AsScSe in No. 129; DFT-r2SCAN; V/N 19.6 Å^3/atom
C$_{2}$O$_{6}$RbTi in No. 166; r2SCAN+rVV10; modulus of elasticity in tension 87 GPa
AgC$_{4}$Rb$_{3}$ in No. 166; PBEsol, harmonic; softest optical mode frequency at q = 0 in GGA-PBEsol (negative if unstable) 54 cm⁻¹; PBEsol wavenumber of the highest mode at q = 0 with no LO-TO correction 1891 cm⁻¹; lowest phonon frequency at cell-doubling q-points (PBEsol, negative if imaginary) 16 cm⁻¹; PBEsol minimum phonon frequency ω$_{min}$ (negative if imaginary, otherwise set to 0) 0 cm⁻¹; maximum phonon frequency (PBEsol) 1891 cm⁻¹; mean vibrational frequency calculated with the PBEsol functional 303 cm⁻¹
B$_{2}$F$_{2}$HgO$_{3}$ in No. 36; r2SCAN+rVV10; mass per unit volume 6.26 g/cm³; E$_{compound}$ − E$_{competing}$ phases 4 meV per atom; E$_{coh}$ per atom 5.20 eV atom⁻¹
ErI3 in R-3; r2SCAN+rVV10; V/N 41.5 Å^3/atom
C$_{2}$GdRu$_{6}$U in No. 225; DFT-r2SCAN; largest local moment 7.02 μ_B; μ$_{0M}$ 0.64 T; magnitude of the spin polarization at the Fermi level 42 %; energetic preference for ferromagnetism over the lowest-lying alternative ordering 7 meV per magnetic atom
cubic perovskite lead metagermanate; DFT-HSE06; theoretical band-gap energy 0.82 eV [lab value: PbGeO3 (phase not stated): optical gap 3.94 eV (powder, nanostructure, flower-like microstructures of nanorods 100-300 nm wide, optical absorption edge)]
mäkinenite (nickel selenide); DFT-PBE; G 45 GPa; modulus of elasticity in tension 119 GPa
NiTiO2F2 in I41md; r2SCAN+U; maximal altermagnetic spin-splitting energy 0.32 eV; average altermagnetic spin splitting 0.093 eV; energy gain of the most stable altermagnetic configuration over the lowest non-altermagnetic one 1.2 meV per magnetic atom
Ba$_{2}$CrO$_{6}$Ru in No. 166, transition: Curie; DFT-r2SCAN; ΔE (magnetically ordered → spin-disordered) 183 meV per spin; proportion of spin magnitude preserved under magnetic disorder 103 %; pressure change ΔP induced by magnetic disorder 1.2 GPa
Li3SmTl4 in Pmma; DFT-r2SCAN; E$_{form}$ -0.31 eV atom⁻¹
NiPt2Zn in P4/mmm; DFT-r2SCAN; E$_{form}$ -0.36 eV atom⁻¹
yavapaiite (potassium iron(III) sulfate); r2SCAN+U; E$_{form}$ -1.79 eV atom⁻¹ [lab value: formation enthalpy -2042 kJ/mol (powder, 298 K, high-temperature oxide melt drop solution calorimetry)]
La6Mg7Ag5 in P-62m; DFT-r2SCAN; bulk modulus B$_{0}$ 45 GPa
stannite-type CuInSe$_{4}$Zn$_{2}$; r2SCAN+rVV10; E$_{form}$ -0.68 eV atom⁻¹
F$_{11}$KSb$_{2}$ in No. 2; DD-r2SCANH with spin-orbit coupling; DD-r2SCANH minimum direct gap minus fundamental gap 0.08 eV